r²SCAN predicts that the (100) surface of ScIr3B [Pm-3m] has a surface energy of 2.16 J/m2. r²SCAN gives cadmium sulfate [Cmcm, No. 63] a density of 4.73 g/cm³, an energy above competing phases of 6 meV/atom and a cohesive energy of 4.09 eV/atom. In experiments on CdSO4 (orthorhombic, Pmn21), the density is 4.691 g/cm³. r²SCAN predicts that Ag3 Bi5 I12 [R3, No. 146] (NM calculation) has a volume of 40.8 Å³/atom. r²SCAN gives SiC: 4H-SiC with 1 B, 2 C and 1 N added, and 1 Si removed, in charge state +1, structure 5a9776 an energy from the start of -0.11 eV. r²SCAN gives Rb2ScInO4 [C2/m] a net moment of 0.00 μB/atom. r²SCAN+rVV10 gives Cs1 Er1 S4 Si1 [P2_12_12_1, No. 19] a volume of 26.0 Å³/atom. Measurements on Cs1 Er1 S4 Si1 (P212121) find a volume of 26.51 Å³/atom (diffraction). Our DFT code (r²SCAN) predicts that GaSb, doped with 10^20.7 cm⁻³ Zn, grown at 700 °C with anion share 0.5 has a log10 of the holes per cm³ of 20.70, an acceptor level of 0.0106 eV and a log10 of the solubility per cm³ of 20.72. r²SCAN+rVV10 predicts that Al2 Li1 Pt2 Ra1 [P6_3/mmc, No. 194] has a density of 8.84 g/cm³, an energy above competing phases of 21 meV/atom, a cohesive energy of 4.66 eV/atom and a states at Fermi level of 0.36 per eV per atom. r²SCAN+rVV10 predicts that Y2CuO2I3 [P4/nmm] has a density of 5.62 g/cm³, an energy above competing phases of 10 meV/atom and a cohesive energy of 5.18 eV/atom. r²SCAN+rVV10 gives Ruddlesden–Popper NaLaTiO4 a density of 4.96 g/cm³ and a cohesive energy of 6.39 eV/atom. r²SCAN predicts that Cs1 Pb5 Pd3 [P6/mmm, No. 191] has a density of 9.07 g/cm³, an energy above competing phases of 48 meV/atom, a cohesive energy of 3.27 eV/atom and a states at Fermi level of 0.85 per eV per atom. r²SCAN+rVV10 gives Na2Y3Au4 [I4/mmm] a net moment of 0.00 μB/atom. r²SCAN+rVV10 gives La2 Ni1 Sb1 [Pnma, No. 62] a density of 6.90 g/cm³, an energy above competing phases of -19 meV/atom, a cohesive energy of 4.95 eV/atom and a states at Fermi level of 0.29 per eV per atom. GGA-PBE gives the H interstitial in CaF2-type nickel disilicide a binding energy of one added H atom of -1.55 eV, a volume that one added H atom takes up of 4.0 Å³ and a change of the cell's net moment with one H atom added of 0.00 μB. r²SCAN+rVV10 predicts that the zinc phosphorus trisulfide (001) surface [C2/m, No. 12] has a semilocal ionisation energy of 6.32 eV and a semilocal electron affinity of 3.81 eV. r²SCAN+rVV10 predicts that K4TeI2 [P-3m1] has a volume of 49.4 Å³/atom. Our DFT code (PBEsol) gives Si: silicon with 1 C and 2 Si added, in charge state +2, structure f5d9a2 an energy from the start of -3.08 eV. r²SCAN predicts that dichromium nitride [P-31m, No. 162] has a net moment of 0.00 μB/atom. r²SCAN predicts that the Ga2 Zr1 (110) surface [Cmmm, No. 65] has a surface energy of 1.58 J/m2. GGA-PBE predicts that CaAu [Pm-3m] has an energy of formation of -0.79 eV/atom. r²SCAN+rVV10 predicts that O3 Se5 W2 [Cc, No. 9] has a density of 5.50 g/cm³, an energy above competing phases of 330 meV/atom and a cohesive energy of 4.67 eV/atom. GGA-PBE gives the (100) surface of NiCuBe2 [Fm-3m] (no spin) a surface energy of 2.16 J/m2. r²SCAN+rVV10 gives K1 P1 Sr1 [Pnma, No. 62] a net moment of 0.00 μB/atom. VASP (PBEsol) gives mercury-doped InP (dopant concentration 2×10¹⁶/cm³, strain +0.6%) a binding energy of 48.6 meV and a rms radius of 2.22 nm. r²SCAN+rVV10 gives As4 Ba1 O6 Te1 [P6/mmm, No. 191] a net moment of 0.00 μB/atom. r²SCAN+rVV10 predicts that Br6 Pb2 Pd1 [P2_1/c, No. 14] has a net moment of 0.00 μB/atom. HSE gives thorium oxyselenide [P4/nmm, No. 129] a calculated band gap of 1.57 eV. In experiments on ThOSe (P4/nmm), the band gap is 1.65 eV (single crystal, single-crystal optical absorption). HSE gives bismuth uranate [P-3m1, No. 164] a calculated least direct gap of 3.14 eV. HSE06+D3 predicts that Cu1 I2 Tl1 [I4/mcm, No. 140] has a volume of 29.4 Å³/atom. r²SCAN gives interstitial H in LaMg2 [P63/mmc] a binding energy of one added H atom of 0.56 eV, a volume that one added H atom takes up of 3.1 Å³ and a change of the cell's net moment with one H atom added of 0.00 μB. r²SCAN+rVV10 gives C2 Cs1 [R-3m, No. 166] a calculated band gap of 0.00 eV. Our DFT code (r²SCAN) predicts that CuGaSe2, doped with 10^20.7 cm⁻³ Li, grown at 350 °C with anion share 1 and copper share 0.6 and 10^−2 bar of hydrogen, annealed at 350 °C has an acceptor level of 0.0408 eV.